When a slab cut parallel to the (010) plane of ordered In0.5Al0.5N (film thickness ~12 Å, plane indexed on the ordered lattice, Ga replacing the outermost In atoms) is calculated with PBEsol, the ionization energy is 5.59 eV.

We ran r2SCAN+rVV10 on a neutral Sn vacancy in a sheet of Sn2ZrPtS4Se4 (36-atom cell) and found that its ionization energy is 6.03 eV.

When a 2D form of rhombohedral tungsten(IV) sulfide (1 layer thick) is calculated with HSE06@PBE, the ionization energy is 5.95 eV. Measurements on WS2 (R3m) find an ionisation energy of 5.74 eV (film, 1 layer).

When the (110) face of zinc-blende cadmium monosulfide (space group F-43m, cubic) (16.5 Å thick) is calculated with WC, the ionization energy is 5.93 eV. In experiments on CdS (phase not stated), the ionisation energy is 6.7 eV (single crystal, (110) face, 1x1 surface).

When the (11-20) surface of Sn3Se2Te (space group P-3m1) (8.7 Å film) is calculated with PBE, the ionization energy is 4.63 eV.

We ran r2SCAN+rVV10 on the (10-10) face of As2In6P3Sb (space group P31m, trigonal) (6.4 Å thick) and found that its ionization energy is 5.40 eV.

When a 2D form of 3R-moly disulfide (number of layers: 3) is calculated with PBEsol (remark: doubtful), the ionization energy is 5.34 eV. When MoS2 (2H monolayer, P63/mmc) is measured, the ionisation energy is 6.02 eV (monolayer, UPS).

When antimony replacing selenium (Sb_Se) in a sheet of ordered AlTe0.5Se0.5 (substituted fraction x = 1/9) is calculated with PBEsol (remark: doubtful), the ionization energy is 5.17 eV.